DFT results

Within a Pourbaix diagram (r²SCAN, with tabulated energies of ions and oxides), NiZr<sub>2</sub>P [P2<sub>1</sub>/m] (pH: 7) is found to have a driving force to decompose in water at pH 7 and 1.23 V of 7.14 eV per atom, a share of its atoms other than O and H that dissolve or leave as gas at pH 7 and 1.23 V of 8 % and a volume of the solids with oxygen that it turns into at pH 7 and 1.23 V, over its own of 2.5. Zn<sub>11</sub>Sc<sub>3</sub> [Immm] (pH: 7) was studied in a Pourbaix diagram (r²SCAN, with tabulated energies of ions and oxides), where its driving force to decompose in water at pH 7 and 1.23 V equals 4.47 eV per atom, its share of its atoms other than O and H that dissolve or leave as gas at pH 7 and 1.23 V equals 79 % and its volume of the solids with oxygen that it turns into at pH 7 and 1.23 V, over its own equals 0.4. Ga<sub>2</sub>Zr<sub>2</sub>Mg [P4/mbm] (pH: 7) was studied in a Pourbaix diagram (r²SCAN, with tabulated energies of ions and oxides), where its driving force to decompose in water at pH 7 and 1.23 V equals 7.16 eV per atom, its share of its atoms other than O and H that dissolve or leave as gas at pH 7 and 1.23 V equals 20 % and its volume of the solids with oxygen that it turns into at pH 7 and 1.23 V, over its own equals 1.3. Within a Pourbaix diagram (r²SCAN, with tabulated energies of ions and oxides), HfSc<sub>2</sub>N<sub>3</sub> [Immm] (pH: 7) is found to have a driving force to decompose in water at pH 7 and 1.23 V of 3.40 eV per atom, a share of its atoms other than O and H that dissolve or leave as gas at pH 7 and 1.23 V of 50 % and a volume of the solids with oxygen that it turns into at pH 7 and 1.23 V, over its own of 1.4.